Simulation summary

a learned potential, harmonic, on a structure that the potential relaxed and DFT didn't predicts that SI2Cl2 in C2/c, monoclinic has a lowest optical phonon at Γ (negative if imaginary) by a learned potential of 14 cm⁻¹, a highest phonon at Γ without the LO shift by a learned potential of 527 cm⁻¹, a lowest phonon among the waves that double the cell (negative if imaginary) by a learned potential of 9 cm⁻¹, a most imaginary phonon (negative, or 0 if there is none) by a learned potential of -14 cm⁻¹ and a top of the phonon spectrum by a learned potential of 530 cm⁻¹.
a learned potential, harmonic, on a structure that the potential relaxed and DFT didn't gives Sr4IrPt3 in P63/mmc, hexagonal a lowest optical phonon at Γ (negative if imaginary) by a learned potential of 38 cm⁻¹, a highest phonon at Γ without the LO shift by a learned potential of 199 cm⁻¹, a lowest phonon among the waves that double the cell (negative if imaginary) by a learned potential of 29 cm⁻¹, a most imaginary phonon (negative, or 0 if there is none) by a learned potential of 0 cm⁻¹, a top of the phonon spectrum by a learned potential of 199 cm⁻¹ and a mean phonon frequency by a learned potential of 103 cm⁻¹.
PET-MAD, harmonic (on a structure that the potential relaxed and DFT didn't) gives PtCuBe4 in R3m a lowest optical phonon at Γ (negative if imaginary) by a learned potential of 149 cm⁻¹, a highest phonon at Γ without the LO shift by a learned potential of 782 cm⁻¹, a lowest phonon among the waves that double the cell (negative if imaginary) by a learned potential of 76 cm⁻¹, a most imaginary phonon (negative, or 0 if there is none) by a learned potential of 0 cm⁻¹, a top of the phonon spectrum by a learned potential of 782 cm⁻¹ and a mean phonon frequency by a learned potential of 340 cm⁻¹.
PET-MAD, harmonic (on a structure that the potential relaxed and DFT didn't) gives Pt3Bi2 in R-3m, rhombohedral a lowest optical phonon at Γ (negative if imaginary) by a learned potential of 55 cm⁻¹, a highest phonon at Γ without the LO shift by a learned potential of 137 cm⁻¹, a lowest phonon among the waves that double the cell (negative if imaginary) by a learned potential of 32 cm⁻¹, a most imaginary phonon (negative, or 0 if there is none) by a learned potential of 0 cm⁻¹, a top of the phonon spectrum by a learned potential of 154 cm⁻¹ and a mean phonon frequency by a learned potential of 89 cm⁻¹.
a learned potential, harmonic, on a structure that the potential relaxed and DFT didn't predicts that KAlSiO4 in I-4, tetragonal has a lowest optical phonon at Γ (negative if imaginary) by a learned potential of 101 cm⁻¹, a highest phonon at Γ without the LO shift by a learned potential of 1042 cm⁻¹, a lowest phonon among the waves that double the cell (negative if imaginary) by a learned potential of 23 cm⁻¹, a most imaginary phonon (negative, or 0 if there is none) by a learned potential of 0 cm⁻¹, a top of the phonon spectrum by a learned potential of 1131 cm⁻¹ and a mean phonon frequency by a learned potential of 463 cm⁻¹.
a learned potential, harmonic, on a structure that the potential relaxed and DFT didn't predicts that LiTi4Si4 in C2/m, monoclinic has a lowest optical phonon at Γ (negative if imaginary) by a learned potential of 135 cm⁻¹, a highest phonon at Γ without the LO shift by a learned potential of 655 cm⁻¹, a lowest phonon among the waves that double the cell (negative if imaginary) by a learned potential of 84 cm⁻¹, a most imaginary phonon (negative, or 0 if there is none) by a learned potential of 0 cm⁻¹, a top of the phonon spectrum by a learned potential of 655 cm⁻¹ and a mean phonon frequency by a learned potential of 300 cm⁻¹.
PET-MAD, harmonic, on a structure that the potential relaxed and DFT didn't gives LaRu4Sn2 in I4/mcm (element: Sn) a lowest optical phonon at Γ (negative if imaginary) by a learned potential of 59 cm⁻¹, a highest phonon at Γ without the LO shift by a learned potential of 256 cm⁻¹, a lowest phonon among the waves that double the cell (negative if imaginary) by a learned potential of 26 cm⁻¹, a most imaginary phonon (negative, or 0 if there is none) by a learned potential of 0 cm⁻¹, a top of the phonon spectrum by a learned potential of 268 cm⁻¹ and a mean phonon frequency by a learned potential of 135 cm⁻¹.
PET-OMat, harmonic (on a structure that the potential relaxed and DFT didn't) predicts that La2C3 in I4/mmm has a lowest optical phonon at Γ (negative if imaginary) by a learned potential of 96 cm⁻¹, a highest phonon at Γ without the LO shift by a learned potential of 1494 cm⁻¹, a lowest phonon among the waves that double the cell (negative if imaginary) by a learned potential of -33 cm⁻¹, a most imaginary phonon (negative, or 0 if there is none) by a learned potential of -33 cm⁻¹ and a top of the phonon spectrum by a learned potential of 1499 cm⁻¹.
a learned potential, harmonic, on a structure that the potential relaxed and DFT didn't predicts that rock-salt silver bromide (element: Ag) has a lowest optical phonon at Γ (negative if imaginary) by a learned potential of 92 cm⁻¹, a highest phonon at Γ without the LO shift by a learned potential of 92 cm⁻¹, a lowest phonon among the waves that double the cell (negative if imaginary) by a learned potential of 30 cm⁻¹, a most imaginary phonon (negative, or 0 if there is none) by a learned potential of 0 cm⁻¹, a top of the phonon spectrum by a learned potential of 142 cm⁻¹ and a mean phonon frequency by a learned potential of 81 cm⁻¹. Experimentally, it has a highest zone-centre phonon of 79 cm⁻¹ (290 K, far-infrared reflection).
a learned potential, harmonic, on a structure that the potential relaxed and DFT didn't gives LiNbO2F2 in I-4m2, tetragonal a lowest optical phonon at Γ (negative if imaginary) by a learned potential of -188 cm⁻¹, a highest phonon at Γ without the LO shift by a learned potential of 519 cm⁻¹, a lowest phonon among the waves that double the cell (negative if imaginary) by a learned potential of -179 cm⁻¹, a most imaginary phonon (negative, or 0 if there is none) by a learned potential of -188 cm⁻¹ and a top of the phonon spectrum by a learned potential of 979 cm⁻¹.
PET-MAD, harmonic (on a structure that the potential relaxed and DFT didn't) predicts that LiTl2CuI4 in I-42m (element: Cu) has a lowest optical phonon at Γ (negative if imaginary) by a learned potential of 21 cm⁻¹, a highest phonon at Γ without the LO shift by a learned potential of 273 cm⁻¹, a lowest phonon among the waves that double the cell (negative if imaginary) by a learned potential of 20 cm⁻¹, a most imaginary phonon (negative, or 0 if there is none) by a learned potential of 0 cm⁻¹, a top of the phonon spectrum by a learned potential of 286 cm⁻¹ and a mean phonon frequency by a learned potential of 83 cm⁻¹.
a learned potential, harmonic, on a structure that the potential relaxed and DFT didn't predicts that SrMg2Sn2 in I4/mmm, tetragonal (element: Sr) has a lowest optical phonon at Γ (negative if imaginary) by a learned potential of 42 cm⁻¹, a highest phonon at Γ without the LO shift by a learned potential of 248 cm⁻¹, a lowest phonon among the waves that double the cell (negative if imaginary) by a learned potential of 34 cm⁻¹, a most imaginary phonon (negative, or 0 if there is none) by a learned potential of 0 cm⁻¹, a top of the phonon spectrum by a learned potential of 252 cm⁻¹ and a mean phonon frequency by a learned potential of 137 cm⁻¹.
a learned potential, harmonic, on a structure that the potential relaxed and DFT didn't gives LaPt2AuIn4 in P4/mmm (element: La) a lowest optical phonon at Γ (negative if imaginary) by a learned potential of 44 cm⁻¹, a highest phonon at Γ without the LO shift by a learned potential of 174 cm⁻¹, a lowest phonon among the waves that double the cell (negative if imaginary) by a learned potential of 22 cm⁻¹, a most imaginary phonon (negative, or 0 if there is none) by a learned potential of 0 cm⁻¹, a top of the phonon spectrum by a learned potential of 192 cm⁻¹ and a mean phonon frequency by a learned potential of 106 cm⁻¹.
PET-MAD, harmonic (on a structure that the potential relaxed and DFT didn't) gives HgBe3Te4 in I-42m, tetragonal a lowest optical phonon at Γ (negative if imaginary) by a learned potential of 54 cm⁻¹, a highest phonon at Γ without the LO shift by a learned potential of 471 cm⁻¹, a lowest phonon among the waves that double the cell (negative if imaginary) by a learned potential of 37 cm⁻¹, a most imaginary phonon (negative, or 0 if there is none) by a learned potential of 0 cm⁻¹, a top of the phonon spectrum by a learned potential of 474 cm⁻¹ and a mean phonon frequency by a learned potential of 215 cm⁻¹.
a learned potential, harmonic, on a structure that the potential relaxed and DFT didn't predicts that MgGa2Br8 in C2/m, monoclinic has a lowest optical phonon at Γ (negative if imaginary) by a learned potential of 36 cm⁻¹, a highest phonon at Γ without the LO shift by a learned potential of 317 cm⁻¹, a lowest phonon among the waves that double the cell (negative if imaginary) by a learned potential of 12 cm⁻¹, a most imaginary phonon (negative, or 0 if there is none) by a learned potential of 0 cm⁻¹, a top of the phonon spectrum by a learned potential of 330 cm⁻¹ and a mean phonon frequency by a learned potential of 134 cm⁻¹.
PET-MAD, harmonic (on a structure that the potential relaxed and DFT didn't) gives Ag4BaTe3 in P4/mmm, tetragonal (element: Ba) a lowest optical phonon at Γ (negative if imaginary) by a learned potential of 31 cm⁻¹, a highest phonon at Γ without the LO shift by a learned potential of 134 cm⁻¹, a lowest phonon among the waves that double the cell (negative if imaginary) by a learned potential of 17 cm⁻¹, a most imaginary phonon (negative, or 0 if there is none) by a learned potential of 0 cm⁻¹, a top of the phonon spectrum by a learned potential of 137 cm⁻¹ and a mean phonon frequency by a learned potential of 75 cm⁻¹.
PET-OMAD, harmonic (on a structure that the potential relaxed and DFT didn't) gives RbBaAs in F-43m (element: Ba) a lowest optical phonon at Γ (negative if imaginary) by a learned potential of 90 cm⁻¹, a highest phonon at Γ without the LO shift by a learned potential of 116 cm⁻¹, a lowest phonon among the waves that double the cell (negative if imaginary) by a learned potential of 23 cm⁻¹, a most imaginary phonon (negative, or 0 if there is none) by a learned potential of 0 cm⁻¹, a top of the phonon spectrum by a learned potential of 141 cm⁻¹ and a mean phonon frequency by a learned potential of 81 cm⁻¹.
a learned potential, harmonic, on a structure that the potential relaxed and DFT didn't predicts that Ba(SCN)2 in C2/c has a lowest optical phonon at Γ (negative if imaginary) by a learned potential of 53 cm⁻¹, a highest phonon at Γ without the LO shift by a learned potential of 2089 cm⁻¹, a lowest phonon among the waves that double the cell (negative if imaginary) by a learned potential of 21 cm⁻¹, a most imaginary phonon (negative, or 0 if there is none) by a learned potential of 0 cm⁻¹, a top of the phonon spectrum by a learned potential of 2147 cm⁻¹ and a mean phonon frequency by a learned potential of 440 cm⁻¹.
a learned potential, harmonic, on a structure that the potential relaxed and DFT didn't gives Pd2CuH2 in I4/mmm, tetragonal (element: Pd) a lowest optical phonon at Γ (negative if imaginary) by a learned potential of 99 cm⁻¹, a highest phonon at Γ without the LO shift by a learned potential of 704 cm⁻¹, a lowest phonon among the waves that double the cell (negative if imaginary) by a learned potential of 59 cm⁻¹, a most imaginary phonon (negative, or 0 if there is none) by a learned potential of 0 cm⁻¹, a top of the phonon spectrum by a learned potential of 737 cm⁻¹ and a mean phonon frequency by a learned potential of 309 cm⁻¹.
PET-OMAD, harmonic (on a structure that the potential relaxed and DFT didn't) gives CsInGeTe4 in C2, monoclinic (element: In) a lowest optical phonon at Γ (negative if imaginary) by a learned potential of -12 cm⁻¹, a highest phonon at Γ without the LO shift by a learned potential of 226 cm⁻¹, a lowest phonon among the waves that double the cell (negative if imaginary) by a learned potential of -18 cm⁻¹, a most imaginary phonon (negative, or 0 if there is none) by a learned potential of -18 cm⁻¹ and a top of the phonon spectrum by a learned potential of 230 cm⁻¹.
a learned potential, harmonic, on a structure that the potential relaxed and DFT didn't predicts that MgPd2Si in Fm-3m, cubic has a lowest optical phonon at Γ (negative if imaginary) by a learned potential of 112 cm⁻¹, a highest phonon at Γ without the LO shift by a learned potential of 306 cm⁻¹, a lowest phonon among the waves that double the cell (negative if imaginary) by a learned potential of 25 cm⁻¹, a most imaginary phonon (negative, or 0 if there is none) by a learned potential of 0 cm⁻¹, a top of the phonon spectrum by a learned potential of 330 cm⁻¹ and a mean phonon frequency by a learned potential of 172 cm⁻¹.
PET-MAD, harmonic (on a structure that the potential relaxed and DFT didn't) gives ScMoC2 in R-3m a lowest optical phonon at Γ (negative if imaginary) by a learned potential of -13 cm⁻¹, a highest phonon at Γ without the LO shift by a learned potential of 649 cm⁻¹, a lowest phonon among the waves that double the cell (negative if imaginary) by a learned potential of -33 cm⁻¹, a most imaginary phonon (negative, or 0 if there is none) by a learned potential of -74 cm⁻¹ and a top of the phonon spectrum by a learned potential of 649 cm⁻¹.
a learned potential, harmonic, on a structure that the potential relaxed and DFT didn't gives NbSiSb in P4/nmm, tetragonal (element: Sb) a lowest optical phonon at Γ (negative if imaginary) by a learned potential of 110 cm⁻¹, a highest phonon at Γ without the LO shift by a learned potential of 383 cm⁻¹, a lowest phonon among the waves that double the cell (negative if imaginary) by a learned potential of 71 cm⁻¹, a most imaginary phonon (negative, or 0 if there is none) by a learned potential of 0 cm⁻¹, a top of the phonon spectrum by a learned potential of 403 cm⁻¹ and a mean phonon frequency by a learned potential of 225 cm⁻¹.
a learned potential, harmonic, on a structure that the potential relaxed and DFT didn't predicts that Ti3C2O in P63/mmc, hexagonal (element: O) has a lowest optical phonon at Γ (negative if imaginary) by a learned potential of 73 cm⁻¹, a highest phonon at Γ without the LO shift by a learned potential of 684 cm⁻¹, a lowest phonon among the waves that double the cell (negative if imaginary) by a learned potential of 49 cm⁻¹, a most imaginary phonon (negative, or 0 if there is none) by a learned potential of 0 cm⁻¹, a top of the phonon spectrum by a learned potential of 715 cm⁻¹ and a mean phonon frequency by a learned potential of 417 cm⁻¹.
a learned potential, harmonic, on a structure that the potential relaxed and DFT didn't predicts that yttrium pyrogermanate in P41212, tetragonal has a lowest optical phonon at Γ (negative if imaginary) by a learned potential of 67 cm⁻¹, a highest phonon at Γ without the LO shift by a learned potential of 918 cm⁻¹, a lowest phonon among the waves that double the cell (negative if imaginary) by a learned potential of 39 cm⁻¹, a most imaginary phonon (negative, or 0 if there is none) by a learned potential of 0 cm⁻¹, a top of the phonon spectrum by a learned potential of 935 cm⁻¹ and a mean phonon frequency by a learned potential of 391 cm⁻¹.
a learned potential, harmonic, on a structure that the potential relaxed and DFT didn't predicts that antimony pentachloride in P63/mmc, hexagonal has a lowest optical phonon at Γ (negative if imaginary) by a learned potential of -17 cm⁻¹, a highest phonon at Γ without the LO shift by a learned potential of 406 cm⁻¹, a lowest phonon among the waves that double the cell (negative if imaginary) by a learned potential of -17 cm⁻¹, a most imaginary phonon (negative, or 0 if there is none) by a learned potential of -17 cm⁻¹ and a top of the phonon spectrum by a learned potential of 426 cm⁻¹.
a learned potential, harmonic, on a structure that the potential relaxed and DFT didn't gives ScTiBe2Ge2 in P63/mmc (element: Ge) a lowest optical phonon at Γ (negative if imaginary) by a learned potential of 96 cm⁻¹, a highest phonon at Γ without the LO shift by a learned potential of 616 cm⁻¹, a lowest phonon among the waves that double the cell (negative if imaginary) by a learned potential of 52 cm⁻¹, a most imaginary phonon (negative, or 0 if there is none) by a learned potential of 0 cm⁻¹, a top of the phonon spectrum by a learned potential of 644 cm⁻¹ and a mean phonon frequency by a learned potential of 296 cm⁻¹.
a learned potential, harmonic, on a structure that the potential relaxed and DFT didn't predicts that Gd2OsH6 in Fm-3m, cubic (element: H) has a lowest optical phonon at Γ (negative if imaginary) by a learned potential of 127 cm⁻¹, a highest phonon at Γ without the LO shift by a learned potential of 1775 cm⁻¹, a lowest phonon among the waves that double the cell (negative if imaginary) by a learned potential of 53 cm⁻¹, a most imaginary phonon (negative, or 0 if there is none) by a learned potential of 0 cm⁻¹, a top of the phonon spectrum by a learned potential of 1775 cm⁻¹ and a mean phonon frequency by a learned potential of 734 cm⁻¹.
a learned potential, harmonic, on a structure that the potential relaxed and DFT didn't predicts that Ag2GaSe2Br in I-4m2, tetragonal (element: Ag) has a lowest optical phonon at Γ (negative if imaginary) by a learned potential of 19 cm⁻¹, a highest phonon at Γ without the LO shift by a learned potential of 286 cm⁻¹, a lowest phonon among the waves that double the cell (negative if imaginary) by a learned potential of -6 cm⁻¹ and a top of the phonon spectrum by a learned potential of 295 cm⁻¹.
a learned potential, harmonic, on a structure that the potential relaxed and DFT didn't predicts that LiH3SO5 in Cc, monoclinic has a lowest optical phonon at Γ (negative if imaginary) by a learned potential of 40 cm⁻¹, a highest phonon at Γ without the LO shift by a learned potential of 3149 cm⁻¹, a lowest phonon among the waves that double the cell (negative if imaginary) by a learned potential of 25 cm⁻¹, a top of the phonon spectrum by a learned potential of 3178 cm⁻¹, a mean phonon frequency by a learned potential of 864 cm⁻¹ and a ratio of the lowest phonon gap's upper edge to its lower (1 if there is no gap) by a learned potential of 1.08.
a learned potential, harmonic, on a structure that the potential relaxed and DFT didn't predicts that CsRb2SiF7 in P4/mbm, tetragonal (element: Rb) has a lowest optical phonon at Γ (negative if imaginary) by a learned potential of 54 cm⁻¹, a highest phonon at Γ without the LO shift by a learned potential of 783 cm⁻¹, a lowest phonon among the waves that double the cell (negative if imaginary) by a learned potential of 24 cm⁻¹, a most imaginary phonon (negative, or 0 if there is none) by a learned potential of 0 cm⁻¹, a top of the phonon spectrum by a learned potential of 811 cm⁻¹ and a mean phonon frequency by a learned potential of 278 cm⁻¹.
PET-MAD, harmonic, on a structure that the potential relaxed and DFT didn't gives Pt3AuZn4 in I4/mmm, tetragonal a lowest optical phonon at Γ (negative if imaginary) by a learned potential of 37 cm⁻¹, a highest phonon at Γ without the LO shift by a learned potential of 208 cm⁻¹, a lowest phonon among the waves that double the cell (negative if imaginary) by a learned potential of 50 cm⁻¹, a most imaginary phonon (negative, or 0 if there is none) by a learned potential of 0 cm⁻¹, a top of the phonon spectrum by a learned potential of 216 cm⁻¹ and a mean phonon frequency by a learned potential of 129 cm⁻¹.